At the optB88-vdW level, cubic LaFe4Sb12 (Im-3) shows a compressional wave velocity v_p of 4.55 km/s, a shear sound velocity of 2.69 km/s and a Debye characteristic temperature of 311 K. Measurements on it find a longitudinal speed of sound of 4.6 km/s (skutterudite, 298 K, 99% dense), a transverse speed of sound of 2.71 km/s (skutterudite, 298 K, 99% dense) and a Debye temperature of 315 K (skutterudite, 298 K, from elastic constants, 99% dense).

According to BLYP, orthorhombic GdPd (Cmcm) has a volume of 24 Å³ per atom. In experiments on GdPd (Cmcm), the volume is 22.41 Å³/atom (diffraction).

At the r²SCAN+D4 level, zinc-blende BeSe (F-43m) shows a unit cell dimension a of 5.144 Å. In the lab, it shows a = 5.11 Å (zincblende).

At the LAK level, NaCeP2Se6 (P21/c) (on the r2SCAN+rVV10 structure) shows a theoretical energy band gap of 0.8 eV.

According to revPBE, HgCdSBr (Cmmm) has a volume of 55 Å³ per atom.

At the RPBE level, CrB-type ScSi (Cmcm) shows a unit cell dimension a of 4.030 Å, a b of 9.987 Å and a c of 3.694 Å. Experimentally, it has a = 3.988, b = 9.882, c = 3.659 Å (powder, experimental cell quoted from ICSD 42946, on the paper's own axes).

At the r²SCAN0 level, α-Cs3Sb2Cl9 (P321) shows a formation energy of -1.6 eV atom⁻¹.

At the BLYP level, monoclinic AlVTe2O8 (P21/c) shows a formation energy of -1.9 eV atom⁻¹.

At the DFT-PBEsol level, monoclinic TaCl3 (C2/m) shows a theoretical energy band gap of 0.2 eV.

According to DFT-HSE06, antiferroelectric orthorhombic NaNbO3 (Pbcm) has a theoretical direct band gap of 3.84 eV. Experiment gives it a smallest direct gap of 4.45 eV (295 K, spectroscopic ellipsometry).

At the HSEsol level, D022 VNi3 shows a formation energy of -0.2 eV atom⁻¹.

According to DFT (LDA), orthorhombic CsSCN (Pnma) has a polycrystalline shear modulus G of 5.81 GPa, a polycrystalline elastic modulus E of 15.8 GPa, an isotropic Poisson's ratio of 0.364, an elastic stiffness constant C11 of 23.0 GPa, an elastic stiffness constant C12 of 10.8 GPa and an elastic stiffness constant C13 of 21.9 GPa.